Simulation summary

| crystal | space group | system | functional | result | experiment |
|---|---|---|---|---|---|
| AlPO4 (aluminum phosphate) | C2, No. 5 | temperature: 1200 | PET-MAD corrected by r2SCAN, by heating in classical dynamics | Ts (first symmetry-changing transition of the MD-averaged structure, DFT-corrected ML potential) 112 K | - |
| Ba2LuO3Cl | P4/nmm, No. 129 | - | hybrid DFT (HSE06) | theoretical minimum direct energy gap 4.86 eV | - |
| Cs2RbCaF5 | Pmm2 | - | DFT (r2SCAN) | ρ_calc 4.03 g/cm^3; formation energy with respect to competing phases 22 meV/atom; cohesion energy 4.29 eV atom⁻¹ | - |
| NaMgSb | P4/nmm, No. 129 | - | r2SCAN+rVV10 | theoretical band gap Eg 1.46 eV | - |
| OsHg | P4/mmm, No. 123 | spin-unpolarized | DFT (r2SCAN) | formation energy per atom 1.23 eV atom⁻¹ | - |
| GdCuSi | P-6m2 | - | DFT (r2SCAN) | formation energy per atom -0.67 eV atom⁻¹ | - |
| Ta2WB2 | Cmmm | - | DFT (PBE) | magnetic moment 0.00 μB per atom | - |
| SrZnOS | P63mc | - | hybrid DFT (HSE06) | theoretical minimum direct energy gap 3.88 eV | - |
| BaPtF6 | R-3 | - | G₀W₀@HSE06 | min. Eg^dir (G0W0, HSE06 start) 7.45 eV; Eg^dir − Eg (HSE06+G0W0) 0.03 eV | - |
| CrP (chromium phosphide) | Pnma, No. 62 | - | DFT (r2SCAN) | ρ_calc 4.95 g/cm^3; formation energy with respect to competing phases -109 meV/atom; cohesion energy 4.01 eV atom⁻¹; density of states at the Fermi level 0.21 per eV per atom | density 5.5 g/cm³ (single crystal, 300 K, electrolytic crystals, specific gravity) |
| bcc phosphorus | - | - | r2SCAN+rVV10 | mean atomic volume 14.2 Å^3/atom | P (Cmce): volume 19.03 Å³/atom (293 K, diffraction) |
| MgCoRuSn | F-43m, No. 216 | - | DFT (r2SCAN) | formation energy per atom -0.07 eV atom⁻¹ | - |
| Fe5RhN4 | P-4m2 | - | DFT (r2SCAN) | formation energy per atom -0.05 eV atom⁻¹ | - |
| Bi2Cd2Zr3S11 | P-3m1, No. 164 | - | r2SCAN+rVV10 | compression modulus 39 GPa | - |
| MnFeAlO4 | Imma | - | DFT (r2SCAN) | ρ_calc 4.64 g/cm^3; formation energy with respect to competing phases 15 meV/atom; cohesion energy 5.61 eV atom⁻¹ | - |
| LiMnAs | P-62m | - | DFT (r2SCAN) | largest local moment 4.27 μB; unsigned degree of spin polarisation at EF 47 % | LiMnAs (P4/nmm): ordered moment 3.72 μB (for Mn, at 1.6 K, by neutron diffraction, on a powder) |